Simulation summary

| compound | space group | case | functional | remark | result | observed |
|---|---|---|---|---|---|---|
| PtNiNb$_2$ | P2/m, No. 10 | under biaxial strain of +0.75% in the (001) plane | CHGNet 0.3.0 (machine-learned potential) | - | atomic volume 15.9 Å3/atom | - |
| MoGa2SbO8 | Cmmm | - | DFT-r2SCAN | not the ground state | atomic volume 10.7 Å3/atom | - |
| C12H8AgN5O3 | C2 | external pressure of 1.5 GPa | r²SCAN+rVV10 | - | computed bandgap energy 1.73 eV | - |
| PbBe$_3$S$_4$ | P$\bar{4}$3m, No. 215 | - | DFT-HSE06 | - | atomic volume 18.9 Å3/atom | - |
| AlCrF$_6$ | Fm$\bar{3}$m, No. 225 | - | DFT-PBEsol | - | largest on-site spin moment 2.685 μB | - |
| AsN$_9$ | R$\bar{3}$, No. 148 | - | DFT (LDA) | - | computed minimum direct band gap 3.447 eV | - |
| Pt$_3$ScGe | P4mm, No. 99 | with the lattice vectors of YPt$_3$Ge | DFT-r2SCAN | - | bulk modulus K 122 GPa | - |
| C$_4$N$_5$S$_3$ | P$\bar{1}$, No. 2 | at 4.5 GPa | optB86b-vdW | - | electronic density of states near the Fermi level (within about 0.4 eV) 0.148 states/eV per atom | - |
| AgGe$_2$Te$_3$ | C2/c, No. 15 | under biaxial strain of -2% in the (010) plane | DFT-r2SCAN | - | maximum distance from Ge to its first-shell neighbors 3.034 Å; relative change in the (010) interplanar spacing 2.034 % | - |
| GaAlZn$_2$Au$_4$La$_2$ | C222, No. 21 | +5.4% shear, axes [100] and [010] | DFT-r2SCAN | - | E$_{strain}$ 6.208 meV per atom; stress in shear 1.740 GPa | - |
| Ga5Al3Se5S3 | P3m1 | at 1.5 GPa | DFT (LDA) | - | electron band mass 0.48 m₀ | - |
| ZrHfSc$_6$Mg$_4$ | I4/mmm, No. 139 | - | DFT-PBEsol | - | electronic density of states near the Fermi level (within about 0.4 eV) 1.119 states/eV per atom | - |
| RuFeZrSr$_3$O$_9$ | P3m1, No. 156 | - | DFT (LDA) | - | electronic density of states near the Fermi level (within about 0.4 eV) 0.360 states/eV per atom; spin polarization near the Fermi level -11.17 %; largest on-site spin moment 1.493 μB | - |
| VNi5Cu2 | I4/mmm | +2.4% biaxial strain in the (001) plane | MACE-MPA-0 (machine-learned potential) | - | atomic volume 11.6 Å3/atom | - |
| ZnZr$_2$N | Cmcm, No. 63 | - | DFT-r2SCAN | - | Debye temperature from elastic constants 487.4 K | - |
| SnNi$_3$ | I4/mmm, No. 139 | - | RPA@PBEsol | doubtful: it includes the strain energy of another functional's geometry | formation energy -0.20 eV/atom | SnNi3 (P63/mmc): formation enthalpy = -97.3 kJ/mol (298 K) |
| TaP | I4$_1$md, No. 109 | ε = +2% along [001], all other strain components zero | DFT-PBEsol | - | computed bandgap energy 0.00 eV | unstrained TaP (I41md): band gap = 0 eV (metallic, no gap) |
| NiSrP$_6$ | C2/m, No. 12 | with the lattice vectors of SrPdP$_6$ | DFT-r2SCAN | - | average nearest-neighbor distance 2.339 Å; mean distance d$_{avg}$ of the 4 nearest atoms from the Ni site 2.282 Å | - |
| ZnCdMg$_2$Te$_4$ | I$\bar{4}$2m, No. 121 | under biaxial strain of -1% in the (001) plane | DFT-HSE06 | - | lattice parameter along the a axis 6.347 Å; unit cell dimension c 25.89 Å; crystal density 4.691 g cm⁻³; average nearest-neighbor distance 2.720 Å; shortest Te–neighbor distance in the first coordination shell 2.669 Å; maximum distance from Te to its first-shell neighbors 2.825 Å | - |
| Al$_3$CuLiNiY$_3$ | P$\bar{6}$2c, No. 190 | under biaxial strain of +0.8% in the (0001) plane | DFT-PBEsol | - | atomic volume 19.0 Å3/atom | - |
| GaZnRh$_2$Ti$_2$ | C2/m, No. 12 | - | DFT-PBEsol | - | atomic volume 14.8 Å3/atom | - |
| Cr3Fe2Co2 | Cm | - | DFT-PBEsol | - | formation energy 0.10 eV/atom | - |
| SrSb$_4$ | P2$_1$/c, No. 14 | - | DFT-PBEsol | - | mean distance d$_{avg}$ of the 6 nearest atoms from the Sr site 3.355 Å | - |
| C6H4BCl3N2Se | C2/m | at 4.5 GPa | r²SCAN+rVV10 | - | computed minimum direct band gap 1.385 eV | - |
| PtZrSe$_4$ | P2/m, No. 10 | - | r²SCAN+D3(BJ) | - | computed minimum direct band gap 0.679 eV | - |
| MoPbO$_4$ | I4$_1$/amd, No. 141 | - | DFT-r2SCAN | - | formation energy -1.98 eV/atom | MoPbO4 (I41/a): formation enthalpy = -249.9 kcal/mol (298 K) |
| HgSn$_2$PbSe$_4$ | Imma, No. 74 | Imma-ordered, unlike-pair fraction 46% | DFT-PBEsol | - | energy per atom referenced to the P2/m atomic arrangement 0.009 meV per atom | - |
| NiCu2Mn2O6 | R3 | - | PBEsol+SOC | - | largest on-site spin moment 2.690 μB; largest magnitude of the atomic orbital moment μ$_L$ 0.117 μB | - |
| Mg2ScNi9 | R-3m | +2% biaxial strain in the (0001) plane | DFT-r2SCAN | - | electronic density of states near the Fermi level (within about 0.4 eV) 0.909 states/eV per atom; spin polarization near the Fermi level -40.69 %; largest on-site spin moment 0.400 μB; E$_{strain}$ 8.897 meV per atom; mean in-plane stress σ$_∥$ (positive = tensile) 5.561 GPa | - |
| C$_{10}$H$_{24}$As$_2$O$_4$ | C2/m, No. 12 | - | r²SCAN+D3(BJ) | - | computed minimum direct band gap 3.630 eV | - |
| Al$_4$IrCo$_2$ | R$\bar{3}$m, No. 166 | - | MACE-MPA-0 (machine-learned potential) | - | softest optical mode frequency at q = 0 (negative if unstable) 146.3 cm-1 | - |
| NpLi$_3$O$_4$ | Fmmm, No. 69 | - | DFT-r2SCAN | - | atomic volume 10.4 Å3/atom | - |